First-principles data

AlBa2BiO6 [Fm-3m, No. 225] by DFT (r2SCAN) -> cell volume per atom 13.4 Å3/atom
CO2Sn6 [P-31m, No. 162] by HISS -> cell volume per atom 19.9 Å3/atom
TaV3Cu2 [C2/m] by DFT-PBEsol -> cell volume per atom 13.3 Å3/atom
Cs2O6RbRh [Fm-3m, No. 225] by rev-vdW-DF2 -> cell volume per atom 19.0 Å3/atom
A15 IrTi3, +2% axial strain in the [001] direction by DFT-PBEsol -> cell volume per atom 15.3 Å3/atom [lab value: unstrained IrTi3 (Pm-3n): volume 15.71 Å³/atom (diffraction)]
AsSb2SeY4 [Imma, No. 74], Imma configuration, 46% heteroatomic pairs by PET-OMat-S (machine-learned potential) -> cell volume per atom 27.1 Å3/atom
CoIrSi2V2 [P-4m2, No. 115] by DFT-PBEsol -> cell volume per atom 14.1 Å3/atom
Ga2InSe2Te [P3m1, No. 156], +1% isotropic strain within the (0001) plane by r2SCAN+D3(BJ) -> cell volume per atom 28.4 Å3/atom
InPS3 [Immm, No. 71] by DFT (r2SCAN) -> cell volume per atom 24.8 Å3/atom
GaNiW6 [Pm-3, No. 200], +1.2% isotropic strain within the (110) plane by DFT-PBEsol -> cell volume per atom 15.0 Å3/atom
AuBi4Pd2 [R-3m, No. 166] by DFT-PBEsol -> cell volume per atom 24.4 Å3/atom
OSW [P4/nmm, No. 129] by PET-OMat-S (machine-learned potential) -> cell volume per atom 17.5 Å3/atom